* LiInO in #123: DFT (PBEsol) (remark: without LO-TO splitting) top optical phonon 369 cm⁻¹
* MgLi in #187, -0.75% (10-10) biaxial strain: MEAM (force field) lowest optical phonon at the zone centre (negative if imaginary) 93.10 cm⁻¹
* SnGeSeTe, sheet: DFT-LDA (remark: doubtful) ionization potential 5.11 eV
* Ga4PAs3 in P-43m, on the lattice of In4PAs3: GFN1-xTB (tight binding) lowest optical phonon at the zone centre (negative if imaginary) 75.17 cm⁻¹
* GaCuK₂H₆ in #225, at a pressure of 3 GPa: DFT (PBEsol) density of states within about 0.2 eV of the Fermi level 0.108 states/eV per atom
* Bi₂Sb₄SeTe₈ in #8, +4.5% (100) biaxial strain: r²SCAN+D3(BJ) energy relative to the unstrained cell 15.80 meV/atom, mean in-plane stress, positive in tension 1.498 GPa
* Ge2SSe in R-3m: PET-MAD-S 1.6 (machine-learned potential) shear modulus (Hill average) 35.81 GPa, Young's modulus (Hill average) 88.96 GPa, elastic constant C11 102.9 GPa, elastic constant C12 26.95 GPa, elastic constant C13 42.63 GPa, elastic constant C33 86.69 GPa
* LaNbO4 in I41/a, +1% biaxial strain in the (001) plane: DFT (PBE) energy relative to the unstrained cell 1.941 meV/atom, mean in-plane stress, positive in tension 2.129 GPa
* YRbOSe in #25: r2SCAN meta-GGA mean electron mass 0.42 electron masses
* Ba2LaFe3O9 in P-3m1, at 10 GPa: PET-OMat-S (machine-learned potential) volume 11.9 Å³ per atom
* Ta₂O₅ in #25, +2.4% (001) biaxial strain: DFT (PBEsol) hole mass (harmonic mean over directions) 1.868 m_e, energy relative to the unstrained cell 16.56 meV/atom, mean in-plane stress, positive in tension 9.263 GPa
* Zn3SeTe2 in P3m1, -1% biaxial strain in the (0001) plane: r2SCAN meta-GGA lattice constant a 4.172 Å, lattice constant c 20.87 Å, density 5.600 g/cm³, mean distance to the nearest neighbour 2.546 Å, shortest distance from Te to its first shell of neighbours 2.598 Å, longest distance from Te to its first shell of neighbours 2.646 Å
* SnHfSi₂O₈ in #47: MACE-MPA-0 (machine-learned potential) shear modulus (Hill average) 110.7 GPa, Young's modulus (Hill average) 281.8 GPa, Poisson's ratio (Hill average) 0.273, longitudinal speed of sound in a polycrystal 7.472 km/s, transverse speed of sound in a polycrystal 4.175 km/s, elastic Debye temperature 632.2 K
* CoO in #160, -3% (0001) biaxial strain: PBE+U net moment 0.00 μB per atom
* O3-RhNaO₂ in #166, +1.5% (0001) biaxial strain: HSE06 hybrid DFT computed smallest direct gap 3.470 eV [lab value: unstrained RhNaO2 (R-3m): band gap 1.8 eV (298 K, UV-vis diffuse reflectance)]
* MnOTe in Imm2, +1% biaxial strain in the (001) plane: DFT (PBEsol) net moment 0.00 μB per atom
* W₂GeSiO₈ in #44: revTPSS volume 10.0 Å³ per atom
* Mn₂Na₂AsSb in #99: DFT (PBEsol) (remark: not the ground state) lattice constant a 3.919 Å, lattice constant c 7.583 Å, density 5.027 g/cm³, mean distance to the nearest neighbour 2.641 Å
* NiSi₂ in #225, biaxially strained by +1.5% in the (001) plane, cell otherwise fixed: GFN1-xTB (tight binding) (remark: without LO-TO splitting) top optical phonon 176 cm⁻¹
* HfLu₄O₄Se₄ in #12: DFT (PBE) mean distance from the Hf site to its 2 nearest neighbours 2.058 Å
* Sn2Ge5Si in P3m1: DFT (PBEsol) lattice constant a 4.145 Å, lattice constant c 13.59 Å, density 5.162 g/cm³, mean distance to the nearest neighbour 2.487 Å, shortest distance from Ge to its first shell of neighbours 2.422 Å, longest distance from Ge to its first shell of neighbours 2.658 Å
* YSc4AlN6 in C2: DFT (PBE) bulk modulus 191 GPa
* SnZr₃Ba₄O₁₂ in #123, +2% (001) biaxial strain: rigid-ion Morse (force field) lowest optical phonon at the zone centre (negative if imaginary) 62.36 cm⁻¹
* WMo3Se2Te6 in P3m1: rVV10 volume 25.2 Å³ per atom